| Crystal | Symmetry | System | Theory | Remark | Result | experiment |
|---|---|---|---|---|---|---|
| PdCrO2 | R-3m | - | DFT-r2SCAN | - | largest atomic moment 2.34 μB; magnetisation 0.00 T; size of the spin polarisation at Fermi level 0.00 %; lead of parallel spins over the best other order -38 meV per magnetic atom | ordered moment 2.2 μB (for Cr, at 2 K, by neutron diffraction, on a single crystal) |
| tetragonal Cl1 In1 S2 Zn1 | P4̄, #81 | - | DFT-HSE06 | - | formation energy -0.93 eV per atom | - |
| cubic Al1 Nb1 Rh2 | Fm3̄m, #225 | - | DFT-r2SCAN | - | volume 14.9 Å³ per atom | - |
| orthorhombic Ba1 P3 Pd3 Sr1 | Immm, #71 | - | DFT-r2SCAN | - | magnetic moment 0.00 μB per atom | - |
| rhombohedral I1 Mo3 Se3 | R3̄, #148 | - | DFT-r2SCAN | the magnetic order is undecided | largest atomic moment 0.16 μB; magnetisation 0.07 T; size of the spin polarisation at Fermi level 3 %; lead of parallel spins over the best other order 0.0 meV per magnetic atom | - |
| CoNbO4 | P2/c | - | DFT-r2SCAN | - | formation energy -2.18 eV per atom | - |
| cubic N1 Sc3 Zn3 | Fd3̄m, #227 | - | DFT-r2SCAN | - | energy of the cheapest swap of two unlike atoms 3.83 eV | - |
| orthorhombic Ag1 Al4 Ga7 Ti4 | Immm, #71 | (1 2 1) surface | DFT-r2SCAN | - | surface energy 1.32 J/m² | - |
| tetragonal F5 I1 Sc2 | P4/mbm, #127 | - | DD-RSH-CAM with spin-orbit coupling | - | theoretical band gap 6.40 eV | - |
| monoclinic As2 Cd1 Sn1 | P2/m, #10 | - | r2SCAN+rVV10 | - | formation energy -0.11 eV per atom | As2 Cd1 Sn1 (I-42d): formation enthalpy -60.7 kJ/mol |
| trigonal As1 Fe1 O7 S1 | P3̄, #147 | - | r2SCAN+U+rVV10 | - | bulk modulus 65 GPa | - |
| orthorhombic Al2 Re1 | Immm, #71 | non-spin-polarized | DFT-r2SCAN | - | theoretical band gap 0.00 eV | - |
| tetragonal In7 Sc5 Sn8 | P4/m, #83 | point defect Hᵢ | DFT-r2SCAN | - | binding energy of one added H atom -0.68 eV; volume that one added H atom takes up 5.5 Å³; change of the cell's net moment with one H atom added 0.00 μB | - |
| Ge4TeSe3 | P3m1 | (11-20) surface | DFT-r2SCAN | - | surface energy 0.33 J/m² | - |
| trigonal Al3 Li1 Pd2 | P3̄m1, #164 | (101̄0) surface | DFT-r2SCAN | - | work function 3.63 eV | - |
| tetragonal Ge2 Nb1 Zr2 | P4/mbm, #127 | - | DFT-r2SCAN | - | density 7.55 g/cm³; energy above competing phases 17 meV/atom; cohesive energy 5.95 eV/atom; states at Fermi level 0.38 per eV per atom | - |